Simulation summary

PET-OMat-S (machine-learned potential) run on ZnMg2O3 in P-3m1, ε_[0001] = -1.5%, uniaxial finished: volume = 10 Å³ per atom
PBE run on AlInO3 in R3m finished: calculated band gap = 0.0 eV
GW (G₀W₀@PBE) run on ordered K0.5Na0.5Cl in P-3m1, +1.5% (0001) biaxial strain finished: calculated smallest direct gap = 7.779 eV
PET-OMAD-S (machine-learned potential) run on VTaO5 in Pmn2_1 finished: volume = 13 Å³ per atom [experiment: VTaO5 (Pnma): volume = 16.19 Å³/atom (diffraction)]
LDA run on ordered Mg0.5Zn0.5O in Pmn2_1 finished: bulk modulus = 140 GPa
PBE run on cubic mercury telluride in F-43m, ε_[110] = +0.8%, uniaxial (remark: without LO-TO splitting) finished: highest zone-center phonon frequency = 97 cm⁻¹ [experiment: HgTe (zinc blende, F-43m): highest zone-centre phonon = 116 cm⁻¹ (film, 1.5 K, resonant Raman scattering)]
PBEsol run on V7Ta3Ge6 in P-62m, biaxially strained by +4.5% in the (10-10) plane, cell otherwise fixed finished: calculated band gap = 0.0 eV
PBEsol run on Ru2CoNi in Pmm2 finished: density = 11.09 g/cm³, mean distance to the nearest neighbour = 2.515 Å, lattice constant a = 2.611 Å, lattice constant b = 4.135 Å, lattice constant c = 4.435 Å, mean distance from the Ni site to its 12 nearest neighbours = 2.561 Å
PET-OMAD-S (machine-learned potential) run on w-boron nitride in P6_3mc, +0.8% (11-20) biaxial strain finished: volume = 6 Å³ per atom [experiment: unstrained BN (F-43m): volume = 5.91 Å³/atom (diffraction)]
r²SCAN run on geikielite (MgTiO3) in R-3 finished: lowest optical phonon at the zone centre (negative if imaginary) = 227.1 cm⁻¹
r²SCAN run on lanthanum scandate in Pnma, using the LaLuO3 cell parameters finished: hole mass (harmonic mean over directions) = 1.578 m_e
revTPSS run on CdCl2, sheet, +3% uniaxial strain in its plane, at right angles to a shortest lattice vector (remark: without LO-TO splitting) finished: highest zone-center phonon frequency = 228 cm⁻¹
PBE run on CaGa2 in P63/mmc, at 1 GPa finished: volume = 21 Å³ per atom
PBE run on MAX-phase GaTa2C finished: density of states within about 0.2 eV of the Fermi level = 0.392 states/eV per atom
r²SCAN run on lithium osmate in R-3c, -3% (0001) biaxial strain finished: density of states within about 0.2 eV of the Fermi level = 0.569 states/eV per atom, energy relative to the unstrained cell = 17.81 meV/atom, mean in-plane stress, positive in tension = -9.814 GPa
HSE06@PBE run on GaAlAs2 in P3m1, on the lattice of GaAlP2 finished: calculated band gap = 1.8 eV